First-principles data

nitratine (nitrate of soda) (R-3c, no. 167) | r²SCAN | mass density 2.32 g/cm³ | energy above the convex hull of competing phases -249 meV/atom | cohesive energy (E_coh) 3.88 eV/atom [measured: density = 2.29 g/cm³ (nitratite, specific gravity), cohesive energy = 1795.4 kJ/mol (enthalpy of atomisation at 298 K)]
CsAuTe (Pmma) | r2SCAN+rVV10 | V/N 38.9 Å^3/atom [measured: volume = 39.55 Å³/atom (diffraction)]
hexagonal LiOs (P-6m2, no. 187) | r²SCAN | bulk elastic modulus 164 GPa
B2O3 (P63/m) | r2SCAN+rVV10 | mass density 2.10 g/cm³ | energy above the convex hull of competing phases 48 meV/atom | cohesive energy (E_coh) 6.76 eV/atom [measured: B2O3 (amorphous, vitreous): density = 1.844 g/cm³ (298 K); B2O3 (phase not stated): cohesive energy = 6.467 eV per atom (heats of formation)]
orthorhombic Gd2Ni (Pnma, no. 62) | GGA-PBE | mass density 8.58 g/cm³ | energy above the convex hull of competing phases 23 meV/atom | cohesive energy (E_coh) 4.31 eV/atom | DOS at EF 1.02 per eV per atom
hexagonal Nd3NiPd2Sn3 (P-62m, no. 189) | GGA-PBE | mass density 8.59 g/cm³ | energy above the convex hull of competing phases -15 meV/atom | DOS at EF 0.34 per eV per atom
rhombohedral CsKO (R-3m, no. 166) | rev-vdW-DF2 | net spin moment 0.00 μB per atom
LiBeSb (P63mc) | r2SCAN+rVV10 | mass density 4.54 g/cm³ | energy above the convex hull of competing phases 14 meV/atom | cohesive energy (E_coh) 3.09 eV/atom